zinc-blende GeSi in F4̄3m, no. 216 by GFN1-xTB (tight binding) → aggregate compressional wave velocity V_P 5.960 km/s, polycrystalline shear wave velocity 3.287 km/s, Debye characteristic temperature from elastic data 382.7 K
gallium antimonide-I, on the lattice of AlSb by DFT (PBE) → aggregate compressional wave velocity V_P 3.959 km/s, polycrystalline shear wave velocity 2.317 km/s, Debye characteristic temperature from elastic data 245.9 K; vs experimental value: unstrained GaSb (F-43m): longitudinal speed of sound = 4.3 km/s, transverse speed of sound = 2.52 km/s, Debye temperature = 265 K
NaCl-type cupric oxide by PET-OMat-S (machine-learned potential) → aggregate compressional wave velocity V_P 5.135 km/s, polycrystalline shear wave velocity 1.210 km/s, Debye characteristic temperature from elastic data 193.9 K; vs experimental value: CuO (C2/c): Debye temperature = 390 K (calorimetric, low-temperature heat capacity)
Ta in Im-3m by MACE-MPA-0 (machine-learned potential) → aggregate compressional wave velocity V_P 3.888 km/s, polycrystalline shear wave velocity 1.444 km/s, Debye characteristic temperature from elastic data 185.2 K; vs experimental value: longitudinal speed of sound = 4100 m/s (bcc), transverse speed of sound = 2036 m/s (293 K), Debye temperature = 240 K (compiled low-temperature limit)
CsCl-type AlPd by DFT (PBEsol) → aggregate compressional wave velocity V_P 5.597 km/s, polycrystalline shear wave velocity 2.670 km/s, Debye characteristic temperature from elastic data 369.7 K
Al₃AsSb₂ in Cm, no. 8 by PET-OMat-S (machine-learned potential) → aggregate compressional wave velocity V_P 4.888 km/s, polycrystalline shear wave velocity 2.791 km/s, Debye characteristic temperature from elastic data 304.6 K
GeHf5N8 in F-43m by MACE-MPA-0 (machine-learned potential) → aggregate compressional wave velocity V_P 5.751 km/s, polycrystalline shear wave velocity 3.078 km/s, Debye characteristic temperature from elastic data 438.1 K
Pd₃In intermetallic in Pm3̄m, no. 221 by DFT (PBEsol) → aggregate compressional wave velocity V_P 4.541 km/s, polycrystalline shear wave velocity 2.054 km/s, Debye characteristic temperature from elastic data 275.7 K